Simulation summary

Q: What does B3LYP+SOC give for Sb2Se2Te (R-3m) (uniaxially strained by +2% along [0001])?
A: The calculated smallest direct gap is 1.103 eV.

Q: What does HSE06+D3 give for InSe (C2/m) (uniaxially strained by -1% along [100])?
A: The calculated smallest direct gap is 2.062 eV, the strain energy Es is 0.491 meV atom⁻¹ and the axial stress under uniaxial loading (tensile positive) is -0.617 GPa.
Experiment gives unstrained InSe (rhombohedral, R3m) a smallest direct gap of 1.35 eV.

Task: estimate the rVV10 result for CBrAs (R3m).
Answer: calculated smallest direct gap 2.598 eV

Task: estimate the HSE06 result for K2LiScBr6 (I4/m).
Answer: calculated smallest direct gap 4.575 eV

Task: estimate the DD-RSH-CAM result for Cs4Ge2Cl4IBr3 (Amm2).
Answer: calculated smallest direct gap 2.985 eV and median photon energy hν for optical transitions 7.979 eV

Task: estimate the r2SCAN result for Na4AlGa3O8 (P1).
Answer: calculated smallest direct gap 3.895 eV

Task: estimate the HSE06@PBE result for Cd2As3I (C2/c) (+1% (010) biaxial strain).
Answer: calculated smallest direct gap 1.729 eV

Q: What does HSE06 give for chalcopyrite ZnSnAs2 (I-42d) (uniaxially strained by +2.4% along [110])?
A: The calculated smallest direct gap is 0.570 eV, the strain energy Es is 4.070 meV atom⁻¹ and the axial stress under uniaxial loading (tensile positive) is 2.166 GPa.
Experiment gives unstrained ZnSnAs2 (I-42d) a band gap of 0.7 eV (polycrystal, thermal gap from Arrhenius slope of high-temperature conductivity).

Task: estimate the LDA result for Ba2HfGeO6 (P4/mmm).
Answer: calculated smallest direct gap 3.138 eV

Q: What does HSEsol give for HCl (Pnma) (at 6 GPa)?
A: The calculated smallest direct gap is 6.683 eV and the reciprocal of the direction-averaged inverse hole effective mass is 0.982 m_0.

Q: What does HSE06 give for LiCN (Pnma)?
A: The calculated smallest direct gap is 7.388 eV.

Q: What does PBEsol+D3 give for Kr (Fm-3m) (at a pressure of 6 GPa)?
A: The calculated smallest direct gap is 7.486 eV.
Measurements on Kr (solid, Fm-3m) at ambient pressure find a band gap of 11.61 eV.

Task: estimate the HSE06 result for Ca4Cu2S5O (C2/m) (remark: doubtful).
Answer: calculated smallest direct gap 0.804 eV

Task: estimate the HSE06 result for InGa4P5 (Cm) (on the lattice of InGa4As5).
Answer: calculated smallest direct gap 1.454 eV

Q: What does HSE03 give for HfSn3S6Se2 (P3m1)?
A: The calculated smallest direct gap is 1.523 eV.

Task: estimate the MN15-L result for C12H10N2Te2 (P1) (at 4.5 GPa).
Answer: calculated smallest direct gap 1.663 eV